Simulation summary

ZnN₂H₄Te (#4) (scheme: MBD-FI, parts: layers) was studied in HSE06+TS (on r2SCAN+D4's structures), where its HSE06 exfoliation energy E_exf with TS dispersion correction equals 26.5 meV/Å^2. CuGd₃O₆ (#2) was studied in harmonic phonons (r2SCAN+U, with PBEsol's Born charges), where its lowest optical phonon frequency at Γ from r2SCAN+U (negative if imaginary) equals 73 1/cm, its ω_max(Γ) (r2SCAN+U, no LO-TO splitting) equals 629 1/cm, its min ωph(q) over cell-doubling q (r2SCAN+U, < 0 if imaginary) equals -34 1/cm, its lowest phonon frequency ω_min in r2SCAN+U (negative if imaginary, otherwise set to 0) equals -34 1/cm and its upper limit of the r²SCAN+U phonon spectrum equals 648 1/cm. Within r²SCAN, Sr2Ca4N3Cl3 (P-3m1) is found to have a modulus of rigidity of 39 GPa and a modulus of elasticity of 96 GPa. GeMoO₂ (#13) was studied in r2SCAN+U, where its D_calc equals 6.15 g/cc, its formation energy with respect to competing phases equals 210 meV/atom and its density of states at the Fermi level equals 0.14 per eV per atom. Within G0W0 from r2SCAN, with the vacuum from r2SCAN, the (100) facet of Al₈SiO₁₄ (#26) (remark: a learned potential puts a cut that couldn't be used 1.08 J/m² lower) is found to have an EA (G0W0, most stable surface) of 1.75 eV and an E_vac − E_VBM (G0W0, lowest-energy surface) of 8.60 eV. Within r²SCAN, a neutral O vacancy in Cd₅HgO₆ (#12) is found to have a vacancy-induced Δμ_tot of 0.00 Bohr magnetons. The O interstitial in Hf₅Si₃N (#193) was studied in r²SCAN, where its change in total magnetic moment of the cell on adding one O atom equals 0.00 Bohr magnetons. Within r2SCAN+rVV10, Rb2MoO4 (C2/m) is found to have an average volume per atom of 19.6 A^3/atom. As measured, it has a volume of 20.24 Å³/atom (diffraction). Within r2SCAN+U, MnNi₃Na₆Sb₂O₁₂ (#3) is found to have an average volume per atom of 11.0 A^3/atom. Within r²SCAN, Ti₂ZrPb₃O₉ (#25) is found to have a D_calc of 7.76 g/cc, a formation energy with respect to competing phases of 22 meV/atom and a cohesive energy Ec of 5.84 eV per atom. The (332) facet of Dy₃Se₄ (#220) was studied in r2SCAN+rVV10, where its surface energy γ equals 0.76 J/m². Within r²SCAN, Ta₃Si₂ (#127) is found to have a modulus of rigidity of 130 GPa and a modulus of elasticity of 327 GPa.